When ε-GaSe is calculated with G0W0@r²SCAN, the calculated G0W0 band gap is 1.90 eV. In the lab, it shows a band gap of 1.94 eV (band-edge photoluminescence peak). When tetragonal BaZnAsF in P4/nmm, tetragonal is calculated with HSE06, the calculated E$_g$^dir is 1.00 eV and the bandgap calculated with spin–orbit coupling (SOC) is 0.88 eV. We ran r2SCAN on orthorhombic ScPd$_5$Au$_4$ in Cmmm, orthorhombic and found that its ρ is 13.91 g/cm3, its energy relative to competing phases is 42 meV/atom, its cohesive energy of the solid is 4.20 eV atom⁻¹ and its N(E$_F$) is 0.37 per eV per atom. When the (0001) surface of Hf4In3C2 in P3m1 is calculated with the study of adsorption in HSE06 (starting from r²SCAN's structures), the HSE06 ΔE$_{ads}$(H) is -0.96 eV. We ran r2SCAN on wurtzite BeS and found that its formation energy from the elements is -1.21 eV atom⁻¹. Measurements on BeS (F-43m) find a formation enthalpy of -55.8 kcal/mol (298 K). We ran r2SCAN on the (110) surface of Al5Ge in Cmmm and found that its specific surface energy is 0.83 J/m2. When monoclinic V$_3$Si$_2$O$_8$ in P2$_1$/c, monoclinic is calculated with HSE06, the mean atomic volume is 10.9 Å³ per atom. When tetragonal Ca$_4$Be$_3$(SeO$_4$)F$_{12}$ in P-4, tetragonal is calculated with a hybrid's calculation of manganese's light (HSE06 ΔSCF on r²SCAN+U's structure, scaled to measurement), the emission energy E$_{em}$ of Mn²⁺ is 2.61 eV. We ran the study of a defect (r²SCAN, against HSE06's band edges) on hydrogen in an interstitial position in tetragonal AgO and found that its energy of formation of the defect with the Fermi energy at the gap centre, in the growth limit that favours it is 0.44 eV. We ran r2SCAN on tetragonal Ir$_5$Sn$_7$ in I4mm, tetragonal and found that its mean atomic volume is 19.9 Å³ per atom. We ran r2SCAN on the (010) surface of BaSrAl2Si2N6 in Pmc21 and found that its ionization potential (semilocal DFT) is 2.90 eV and its electron affinity E$_{ea}$ calculated with a semilocal XC functional is -0.19 eV. We ran r²SCAN+rVV10 on orthorhombic CdAlSbTe in Pmn2$_1$, orthorhombic and found that its rigidity modulus is 21 GPa and its Young's modulus of elasticity is 55 GPa. We ran r²SCAN+rVV10 on BaSe3S4 in P-1 and found that its mean atomic volume is 27.0 Å³ per atom. When tetragonal KBa$_3$Sn$_2$TaO$_{10}$ in I4mm, tetragonal is calculated with r2SCAN, the formation energy from the elements is -2.65 eV atom⁻¹. We ran r2SCAN on Sc7Ta8N16 in R-3m and found that its magnetic moment per atom is 0.00 μ_B/atom. When GdSc23Te12S24 in Pmm2 is calculated with r²SCAN+rVV10 (remark: the magnetic order is undecided), the maximum atomic magnetic moment μ$_{max}$ is 6.95 μB, the magnetization is 0.05 T and the E(lowest non-FM order) − E(FM) is 0.0 meV per magnetic atom.